Computed values

Co2Si2TaTi (Pmn21) | PET-OMat-S (machine-learned potential) | average volume per atom 13.2 Å³ per atom
γ-indium(II) selenide, nanosheet, 2 layers | DFT (LDA) | EA 4.75 eV; vs measured: InSe (layered, R3m): electron affinity 4.45 eV (few layers)
AgAs2CeZn (P3m1), neutral Ce monovacancy (V_Ce), 30-atom cell | DFT-r2SCAN (remark: doubtful: the moment doesn't fit the electron count, so bands are partly filled on this k-mesh) | total magnetization of the cell 2.444 μ_B | largest on-site spin moment 0.829 μ_B
chalcopyrite AlGaP2, (110) surface, 5.8 Å film | r2SCAN+D3(BJ) | E_surf 1.19 J m-2
Al5P2As3 (R3m), (11-20) surface, 8.0 Å film | PBE+D4 (remark: doubtful: it includes the strain energy of another functional's geometry) | E_surf 0.98 J m-2
dibismuth tritelluride (Bi2Te3) (R-3m), nanosheet, 1 layer | PBE+D3 | conduction-band effective mass 0.09 mₑ
Ge3Si5Sn2 (R3m) | optB88-vdW (remark: doubtful: it includes the strain energy of another functional's geometry) | formation energy from the elements 0.12 eV/atom
Al2As3Ga2Sb (P-4m2), Si replacing Sb (Si_Sb), 1 in 4 | DFT-PBEsol | unit-cell edge length a 4.064 Å | unit cell dimension c 11.66 Å | mean dopant–neighbour distance over the 4 closest atoms 2.451 Å | relative change in mean atomic volume -1.559 %
CsRbO6Cl2 (R3m), I substituting for Cl (site 2 of 2), 1 in 6 | DFT-PBE | unit-cell edge length a 6.371 Å | unit cell dimension c 18.02 Å | mean dopant–neighbour distance over the 3 closest atoms 1.824 Å | relative change in mean atomic volume 0.611 %
orthorhombic Ni3Ta, (100) surface, 4.2 Å film | DFT-PBEsol | average nearest-neighbor distance ⟨d_NN⟩ 2.425 Å | vertical distance between the film's topmost and bottommost nuclei 2.143 Å | min. internuclear distance 2.420 Å
Li3Au (Fm-3m), (110) surface, 8.8 Å film | MACE-MPA-0 (machine-learned potential) | E_surf 0.51 J m-2
LaFeSi (P4/nmm), (100) surface, 10.1 Å film | DFT-PBEsol | average nearest-neighbor distance ⟨d_NN⟩ 2.445 Å | vertical distance between the film's topmost and bottommost nuclei 8.639 Å | min. internuclear distance 2.255 Å
indium metal (In) (R-3m), neutral B in an interstitial position (B_i), 27-atom cell | DFT-PBE | electronic DOS in a window of about ±0.4 eV centered on the Fermi energy 0.456 states/eV per atom
C3NbTa2 (Immm) | PW91 | electronic DOS in a window of about ±0.4 eV centered on the Fermi energy 0.326 states/eV per atom
Al (Fm-3m), (111) surface, 4.7 Å film | DFT (LDA) | calculated band gap 0.00 eV; vs measured: bulk Al (Fm-3m): band gap 0 eV (a metal, no gap)
orthorhombic MgSiN2 (Pna21), neutral Mg vacancy, 32-atom cell | DFT-r2SCAN (remark: doubtful) | largest on-site spin moment 0.474 μ_B
GaAl2NP2 (I-4m2) | DFT-PBE | formation energy from the elements -0.59 eV/atom
Ge4SSnTe4 (Cm), neutral Ge on the Te site (Ge_Te) (site 1 of 4), 30-atom cell | DFT-PBE | average outward displacement of the defect's nearest neighbors -0.281 Å | max. displacement of host atoms 0.310 Å
ClLuO3Ti (C2/m), (100) surface, 14.3 Å film | DFT-PBE | E_surf 0.91 J m-2
B3NP2 (Imm2), (100) surface, 9.0 Å film | DFT-HSE06 | calculated band gap 1.99 eV
beta-Cu2HgI4 (I-42m) | SevenNet-0 (machine-learned potential) | average volume per atom 34.5 Å³ per atom; vs measured: volume 32.45 Å³/atom (diffraction)
Mg2SSe (R3m), (11-20) surface, 6.2 Å film | HSE06@PBE | calculated band gap 3.65 eV
B2 MoW, (110) surface, 4.4 Å film | DFT-PBEsol | E_surf 3.21 J m-2
wurtzite cadmium monosulfide (P63mc), (11-20) surface, 4.1 Å film | PET-OMat-S+D3(BJ) (machine-learned potential) | E_surf 0.47 J m-2